As measured, unstrained MgTe (P63mc) has a volume of 33.00 Å³/atom (diffraction). We ran LDA on wurtzite MgTe (under biaxial strain of -1.2% in the (0001) plane) and found that its volume is 32.7 Å³/atom.

In the lab, Ge (Fd-3m) shows a volume of 22.63 Å³/atom (diffraction). When 4H-Ge (space group P63/mmc) is calculated with PET-OMat-S (machine-learned potential), the volume is 24.0 Å³/atom.

When Si3CSn2 (space group P3m1, No. 156) (under biaxial strain of +1.5% in the (0001) plane) is calculated with rev-vdW-DF2, the volume is 21.6 Å³/atom.

We ran PET-OMAD-S (machine-learned potential) on Ni2PdIn3 (space group Cmmm, No. 65) (P = 12 GPa) and found that its volume is 16.4 Å³/atom.

We ran GGA-PBEsol on NbWAl6 (space group P4/mmm, No. 123) and found that its volume is 15.3 Å³/atom.

We ran GGA-PBEsol on Be12Cr (space group I4/mmm, No. 139) and found that its volume is 8.2 Å³/atom.

In the lab, TiO (Fm-3m) shows a volume of 9.11 Å³/atom (diffraction). We ran AM05 on TiO (space group Pm-3m, No. 221) and found that its volume is 11.0 Å³/atom.

We ran r²SCAN on zinc-blende AlP and found that its volume is 20.6 Å³/atom.

When perovskite RbMnF3 (space group Pm-3m) is calculated with PET-OMat-S (machine-learned potential), the volume is 16.0 Å³/atom.

Measurements on Sb (R-3m) find a volume of 30.14 Å³/atom (diffraction). We ran PET-OMAD-S (machine-learned potential) on rhombohedral Sb (space group R-3m) and found that its volume is 29.8 Å³/atom.

When HfZrTa2Se8 (space group P2/m) (+3% biaxial strain in the (001) plane) is calculated with r2SCAN+D3(BJ), the volume is 24.6 Å³/atom.

Experiment gives unstrained MoN (P63mc) a volume of 10.01 Å³/atom (diffraction). We ran GGA-PBE on WC-type MoN (space group P-6m2, No. 187) (under biaxial strain of -3% in the (10-10) plane) and found that its volume is 9.8 Å³/atom.